formula  space group  functional  volume [Å3/atom]  experiment
Ba2TiO4  P21/c, #14  hybrid DFT (HSE06)  17.8  volume = 17.61 Å³/atom (diffraction)
Co5Pt4  P4/mmm, #123  DFT (r2SCAN)  13.1  -
Cd2SiTe4  I-4, #82  r²SCAN+rVV10  32.3  -
W3TcAs8  C2/m  DFT (r2SCAN)  16.9  -
HfCd  P4/mmm, #123  DFT (r2SCAN)  21.4  -
ZnBe2O3  Cmc21, #36  DFT (r2SCAN)  8.2  -
Cs3Sc8Zr4O8N8  Cm, #8  r²SCAN+rVV10  14.1  -
Zr4Nb4Si8Sb4Se3S  P4mm  DFT (PBEsol)  17.8  -
Ca4SnSe5  I4/m, #87  r²SCAN+rVV10  26.2  -
K3Sr5Sm4AsS11  Pmma, #51  r²SCAN+rVV10  26.7  -
MgSnO3  R3c  DFT (r2SCAN)  11.1  -
HoPaO4  P42/mmc, #131  DFT (r2SCAN)  12.7  -
Lu4Si9O3N14  Cm, #8  DFT (r2SCAN)  12.3  -
Pd(SeO3)2  P21/c  r²SCAN+rVV10  13.4  -
Be3BN3  R3m, #160  DFT (r2SCAN)  6.5  -
Li3VO4  I-42m, #121  r²SCAN+U  10.5  Li3VO4 (Pmn21): volume = 10.65 Å³/atom (diffraction)
Tm2Ru3Ge5  Ibam, #72  DFT (r2SCAN)  17.2  -
TmPt9Sn2  P-3m1, #164  DFT (r2SCAN)  16.4  -
CaNb3O6  Immm, #71  DFT (r2SCAN)  12.2  -
Ba7Bi2O12  R32  r²SCAN+rVV10  18.6  -
NaBeAlTe3  C2/c, #15  r²SCAN+rVV10  28.2  -
NaBa3Ge4  Pmmn, #59  DFT (r2SCAN)  31.4  -
Cu2S3  C2  r²SCAN+rVV10  15.9  -
BiIrS  P213, #198  r²SCAN+rVV10  19.5  -